First-principles data

Task: estimate the PBE0 with 15% exact exchange result for InGaS3 [R3m] (share: 15).
Answer: Eg (PBE0, α = 15%) 1.99 eV
Measurements on InGaS3 (P61) find a band gap of 2.73 eV (imaging spectroscopic ellipsometry).